{"formula": "ordered GaTe₀.₅Se₀.₅", "sg": "P-6m2", "case": "(0001) in-plane biaxial strain of +2.4%, no out-of-plane cell relaxation", "xc": "PBE+D3(BJ)", "calculated energy gap [eV]": 0.00, "experiment": "GaTe0.5Se0.5 (alloy, monoclinic, C2/m): band gap 1.8 eV (nanostructure, photoluminescence)"}
{"formula": "CdTeMoO6", "sg": "P-421m", "xc": "rev-vdW-DF2", "mean atomic volume [Å³ per atom]": 14.1, "experiment": "volume 14.05 Å³/atom (diffraction)"}
{"formula": "6H-SiC", "sg": "P63mc", "case": "+3% uniaxial strain along [0001], other dimensions held", "xc": "r2SCAN+D3(BJ)", "remark": "doubtful: the k-points may have missed a band edge, or a crossing of bands", "conduction-band effective mass [m_e]": 0.64, "experiment": "unstrained SiC (6H, P63mc): electron mass 0.69 m_e"}
{"formula": "boron monophosphide (BP)", "sg": "P-6m2", "xc": "rVV10", "K0 [GPa]": 68, "experiment": "BP (F-43m): bulk modulus 173 GPa"}
{"formula": "ZrTi₂Zn₂Sn₂", "sg": "Fmmm", "case": "-1% (010) biaxial strain", "xc": "PBE", "lattice constant a [angstrom]": 5.541, "unit-cell edge length b [angstrom]": 9.628, "cell parameter along the c axis [angstrom]": 9.682, "crystal density [g/cc]": 7.140, "mean nearest-neighbour distance [angstrom]": 2.737, "distance from titanium to the closest atom in its first coordination shell [angstrom]": 2.770}
{"formula": "CoNiAl₂", "sg": "P4/mmm", "case": "+1.2% (100) biaxial strain", "xc": "LDA", "mean atomic volume [Å³ per atom]": 11.2}
{"formula": "ordered MoSe₀.₅Te₁.₅", "sg": "Imm2", "xc": "rev-vdW-DF2", "remark": "doubtful", "conduction-band effective mass [m_e]": 0.56}
{"formula": "ordered Sc₀.₅Ga₀.₅N", "sg": "P3m1", "xc": "PBEsol", "calculated energy gap [eV]": 2.00}
{"formula": "ordered Pd₂Ge₀.₅Si₀.₅", "sg": "P-6", "xc": "MACE-MPA-0 (machine-learned potential)", "E_f [eV atom⁻¹]": -0.63}
{"formula": "1T-HfSe2", "sg": "P-3m1", "xc": "r2SCAN+D3(BJ)", "mean atomic volume [Å³ per atom]": 25.2}
{"formula": "Ga5AlN6", "sg": "R3", "xc": "HSEsol", "calculated Eg^dir [eV]": 3.321}
{"formula": "Mo₃ReS₈", "sg": "P-6m2", "case": "-3% uniaxial strain parallel to [1-100]", "xc": "PBE+D3(BJ)", "density of states within about 0.4 eV of the Fermi energy [states/eV per atom]": 0.240, "E_strained − E_unstrained [meV atom⁻¹]": 9.362, "uniaxial normal stress (compression negative) [GPa]": -6.042}
{"formula": "Zn₃S₂Se", "sg": "P3m1", "case": "+1.5% (0001) biaxial strain", "xc": "PBE", "mean atomic volume [Å³ per atom]": 21.8}
{"formula": "fluorite-type cobalt disilicide", "sg": "Fm-3m", "xc": "PBE", "density of states within about 0.2 eV of the Fermi energy [states/eV per atom]": 0.351, "mean magnitude of the group velocity on the Fermi surface [10⁵ m/s]": 7.341}
{"formula": "GaB₅N₄P₂", "sg": "Amm2", "case": "at 1.5 GPa", "xc": "PBE+D3(BJ)", "mean atomic volume [Å³ per atom]": 11.2}
{"formula": "zinc-blende ZnTe", "case": "+2% (001) biaxial strain", "xc": "PBE", "E_strained − E_unstrained [meV atom⁻¹]": 4.095, "average of the two in-plane principal stresses (tension taken as positive) [GPa]": 1.137}
{"formula": "Fe₂NiB₃", "sg": "Cmcm", "xc": "PBE", "density of states within about 0.4 eV of the Fermi energy [states/eV per atom]": 0.549, "spin polarisation in the vicinity of the Fermi level [%]": -21.76, "maximum local spin moment [Bohr magnetons]": 0.749}
{"formula": "Pb₂ZrSnO₆", "sg": "Amm2", "case": "at 3 GPa", "xc": "r²SCAN", "lattice constant a [angstrom]": 8.158, "unit-cell edge length b [angstrom]": 5.825, "cell parameter along the c axis [angstrom]": 5.883, "crystal density [g/cc]": 8.557, "mean nearest-neighbour distance [angstrom]": 2.099, "distance from oxygen to the closest atom in its first coordination shell [angstrom]": 2.009}
{"formula": "Pb₂CdI₆", "sg": "P3m1", "xc": "HSE06@PBE", "calculated energy gap [eV]": 2.58}
{"formula": "BaSr₂Ge₃O₉", "sg": "P4/mmm", "case": "+1.5% (110) biaxial strain", "xc": "PBEsol", "density of states within about 0.4 eV of the Fermi energy [states/eV per atom]": 0.184, "E_strained − E_unstrained [meV atom⁻¹]": 5.647, "average of the two in-plane principal stresses (tension taken as positive) [GPa]": 5.550}
{"formula": "BaCaTi₂O₆", "sg": "P4/mmm", "case": "(110) in-plane biaxial strain of +2.4%, no out-of-plane cell relaxation", "xc": "rigid-ion Morse (force field)", "E_strained − E_unstrained [meV atom⁻¹]": 16.50, "average of the two in-plane principal stresses (tension taken as positive) [GPa]": 8.586}
{"formula": "TiNbAl₄", "sg": "Amm2", "xc": "PET-OMAD-S (machine-learned potential)", "lowest optical phonon frequency at Γ (imaginary shown as negative) [1/cm]": 166.8}
{"formula": "h-magnesia", "sg": "P6₃/mmc", "xc": "SevenNet-l3i5 (machine-learned potential)", "total energy with respect to the R-3m structure [meV atom⁻¹]": -13.41}
{"formula": "Al₃As₂P", "sg": "P3m1", "xc": "PBE+D3", "conduction-band effective mass [m_e]": 0.32}